According to r²SCAN, tetragonal La₂MnAlO₆ in P4/mmm has a formation enthalpy of -3.26 eV per atom. According to PET-MAD-S 1.6 (machine-learned potential), monoclinic Ca₄MgCdP₂As₂ in Cm (under biaxial strain of -0.5% in the (001) plane) has a V/N of 24.4 Å^3/atom. According to PBEsol, La4ScSbSe2 in P2/m has an elastic-constant Debye temperature T_D of 198.5 K. According to r²SCAN+D3(BJ), trigonal Ti₂SnSe₆ in P3̄1m (under 2 GPa pressure) has a lattice parameter a of 6.301 Å, a lattice constant c of 5.838 Å, a D_calc of 5.693 g/cm3, an average nearest-neighbor distance ⟨d_NN⟩ of 2.571 Å, a d_min(Se–first shell) of 2.558 Å and a longest Se bond length in the first coordination shell of 2.680 Å. At the MACE-MPA-0 (machine-learned potential) level, rhombohedral Ti₇Ge₄ in R3̄m shows a formation enthalpy of -0.54 eV per atom. According to OFR2, Sr2CuO2ClI in I4mm has a theoretical E_g of 0.00 eV. At the BEEF-vdW level, trigonal MgCd₂HgTe₄ in P3m1 (ordering with P3m1 symmetry, 10% of pairs unlike) shows an energy relative to the P3m1 ordering with 20% unlike pairs of -0.865 meV per atom. At the SCAN+rVV10 level, MnPdN2 in I-42d (on the lattice of MnNiN2) shows a mean density of states in a window of roughly ±0.2 eV centred on E_F of 0.562 states/eV per atom. According to PBEsol+DMFT, CoZn6Pd in P4/mmm (at 5 GPa) has a maximum long-time d-shell magnetic moment in the paramagnetic phase of 0.275 μ_B, an instantaneous d-shell moment (maximum over sites) of 1.294 μ_B and a QP mass enhancement of 1.289. At the SOGGA11 level, Hf3NbCN2 in Imm2 shows a theoretical E_g of 0.00 eV. According to HISS, SrAg5 in F-43m has a theoretical E_g of 0.00 eV. At the r²SCAN level, tetragonal YZr₂Au₃ in P4/mmm shows a formation enthalpy of -0.64 eV per atom. According to r²SCAN+SOC, TiW2Al2 in P4/mbm has a V/N of 15.4 Å^3/atom. According to r²SCAN, trigonal Pd₂In₃ in P3̄m1 (under biaxial strain of -2% in the (101̄0) plane) has a mean density of states in a window of roughly ±0.2 eV centred on E_F of 0.269 states/eV per atom and a half-trace of the in-plane stress tensor (compression negative) of -3.808 GPa. At the r²SCAN+D3(BJ) level, monoclinic Au₂N₂C₂SO in Pm (lattice fixed to that of Ag₂N₂C₂SO) shows an average electron effective mass of 0.75 mₑ. According to vdW-DF, Ba4CaTe5 in R-3m has an average electron effective mass of 0.33 mₑ. As measured, unstrained C9H5N (P-1) has a volume of 11.28 Å³/atom (120 K, diffraction). According to r²SCAN+rVV10, triclinic C₉H₅N in P1̄ (under biaxial strain of +0.75% in the (001) plane) (remark: doubtful: the cell isn't fully relaxed) has a V/N of 10.8 Å^3/atom. According to CHGNet 0.3.0+D3(BJ) (machine-learned potential), hexagonal N (nitrogen) in P6₃/mmc (under 1 GPa pressure) (remark: doubtful: it relaxed to a cell whose proportions differ from the given one's by over 8%) has a V/N of 17.1 Å^3/atom. According to PBEsol+D3, tetragonal SrCu₂GeO₄ in I4̄2m (remark: doubtful: it includes the strain energy of another functional's geometry) has a formation enthalpy of -1.52 eV per atom. In the lab, unstrained Ti2Sn (P63/mmc) shows a volume of 17.81 Å³/atom (diffraction). According to r²SCAN+rVV10, hexagonal Ti₂Sn in P6₃/mmc ([112̄0] axis strained uniaxially by -1.5%) has a V/N of 17.9 Å^3/atom. At the evGW0@PBEsol level, tetragonal Mg₂GeTe₄ in I4̄2m shows a theoretical minimum vertical band gap of 2.618 eV. At the LDA level, orthorhombic MoTiSe₄ in Cmmm shows a mean density of states in a window of roughly ±0.2 eV centred on E_F of 0.759 states/eV per atom. According to rVV10, URh2Si2 in I4/mmm has a theoretical E_g of 0.00 eV. According to PBEsol+DMFT, tetragonal TaNb in P4/mmm has a maximum long-time d-shell magnetic moment in the paramagnetic phase of 0.148 μ_B, an instantaneous d-shell moment (maximum over sites) of 1.736 μ_B and a QP mass enhancement of 1.060.